DFT results

1. TaTi2S2Se4 (Cm): HSE06+D3(BJ) volume per atom 19 Å3/atom
2. CsGeO6I (P312): vdW-DF3-opt2 volume per atom 17 Å3/atom
3. Cs3Rb2AuSbAs (No. 160): PET-OMAD-S (machine-learned potential) volume per atom 39 Å3/atom
4. ordered Mg0.5Zn0.5Co2S4 (No. 216): CHGNet 0.3.0 (machine-learned potential) volume per atom 16 Å3/atom
5. MoFeCo4Al2 (No. 166): MACE-MPA-0 (machine-learned potential) volume per atom 12 Å3/atom
6. C3H3BrN2O3 (No. 11): MACE-MPA-0+D3(BJ) (machine-learned potential) volume per atom 13 Å3/atom
7. Al3As2Sb (No. 71): HSE06 volume per atom 20 Å3/atom
8. Al5InP2As4 (No. 156), +2% uniaxial strain along [1-100]: SCAN volume per atom 23 Å3/atom
9. RuGe (No. 12): PBEsol volume per atom 15 Å3/atom
10. ordered NaSe0.5S0.5 (No. 186), +0.8% biaxial strain in the (10-10) plane: PET-OMat-S (machine-learned potential) volume per atom 25 Å3/atom
11. PtWSe4 (No. 166): r²SCAN+rVV10 volume per atom 22 Å3/atom
12. rhombohedral Sb2Se3 (No. 166): rVV10 volume per atom 28 Å3/atom [experiment: Sb2Se3 (Pnma): volume 27.09 Å³/atom (diffraction)]
13. K2ScTlI6 (No. 146): PET-MAD-S 1.6+D3(BJ) (machine-learned potential) volume per atom 43 Å3/atom
14. ordered Mo0.5W0.5Pt2 (No. 12), -1.6% biaxial strain in the (100) plane: r²SCAN volume per atom 15 Å3/atom
15. C22H18O2 (No. 2), at 1 GPa: CHGNet 0.3.0+D3(BJ) (machine-learned potential) (remark: doubtful: it relaxed to a cell whose proportions differ from the given one's by over 8%) volume per atom 8 Å3/atom [experiment: C22H18O2 (P-1) at ambient pressure: volume 9.35 Å³/atom (100 K, diffraction)]
16. Sc3SnP2 (P63/mmc): HSE06 volume per atom 21 Å3/atom
17. CoPtPd2Si5 (P3m1), +1.5% uniaxial strain along [0001]: r²SCAN volume per atom 15 Å3/atom
18. Nb4Co3Ni3Al2 (No. 6): PBEsol volume per atom 13 Å3/atom
19. YZrFeGe2 (No. 12): HSE06 volume per atom 18 Å3/atom
20. AlGaS2Se (Cmc21), -0.8% biaxial strain in the (010) plane: HSE06+D3 volume per atom 21 Å3/atom
21. Li2NbVS4 (No. 187): PET-OMat-S (machine-learned potential) volume per atom 15 Å3/atom
22. HfAgZn6 (No. 123): r²SCAN volume per atom 15 Å3/atom
23. fergusonite LaNbO4: PBEsol volume per atom 14 Å3/atom [experiment: volume 13.95 Å³/atom (diffraction)]
24. rutile VO2 (No. 136), +2.4% uniaxial strain along [110]: r²SCAN volume per atom 10 Å3/atom [experiment: unstrained VO2 (P42/mnm): volume 9.77 Å³/atom (diffraction)]
25. NiAuIn (No. 74), +0.8% uniaxial strain along [010]: WC volume per atom 18 Å3/atom
26. Ta5Cr2 (No. 166), -1.5% biaxial strain in the (0001) plane: PET-OMAD-S (machine-learned potential) volume per atom 16 Å3/atom
27. Cd2Pb2S2SeTe (Amm2): PBEsol volume per atom 31 Å3/atom
28. MoPd4Ag (No. 47), -1.2% biaxial strain in the (010) plane: PBEsol volume per atom 15 Å3/atom
29. FeCu2Ga3 (No. 123): r²SCAN volume per atom 13 Å3/atom
30. Pb2MgSnS4 (Pmm2): PBEsol volume per atom 23 Å3/atom
31. Ga5As2P3 (I-4m2): r²SCAN volume per atom 21 Å3/atom
32. Sc2VAsO8 (No. 38), +2.25% biaxial strain in the (001) plane: r²SCAN volume per atom 13 Å3/atom